compound; symmetry; functional; remark; result; measured
LuAlSi2O7; C2; r2SCAN; doubtful; harmonic mean of the directional hole effective masses 2.819 m0; -
Pb2MgS3; P-3m1; mBEEF; -; harmonic mean of the directional hole effective masses 0.258 m0; -
Pb3ZnS2Se2; R3m; r2SCAN; -; harmonic mean of the directional hole effective masses 0.742 m0; -
Cs2SrMnBr6; Fm-3m; r2SCAN; -; "harmonic mean of the directional hole effective masses 0.991 m0; largest on-site spin moment 4.610 μB"; -
ordered LiBa0.5Sr0.5P; Imm2; LDA; -; "harmonic mean of the directional hole effective masses 0.237 m0; Hill shear modulus 35.76 GPa; E_VRH 86.15 GPa; highest zone-center phonon frequency of the computed cell 431.2 cm⁻¹; ΔE_mix vs. P63/mmc LiBaP and P63/mmc LiSrP 11.84 meV/atom; isotropic Poisson ratio (VRH) 0.205"; -
RbTlTeSe4; Cm; PBEsol; -; "harmonic mean of the directional hole effective masses 0.545 m0; Hill shear modulus 10.47 GPa; E_VRH 27.20 GPa; isotropic Poisson ratio (VRH) 0.299; vL (polycrystal) 2.493 km s⁻¹"; -
MnCr2S4; P-1; HSEsol; doubtful; "harmonic mean of the directional hole effective masses 0.793 m0; largest on-site spin moment 4.443 μB"; MnCr2S4 (Fd-3m): ordered moment 4.7 μB (powder, for Mn, 4.2 K, neutron diffraction)
Ag2CdSiSe3Te; Cm; SOGGA; doubtful: the gap is so narrow that the bands may be inverted; harmonic mean of the directional hole effective masses 0.148 m0; -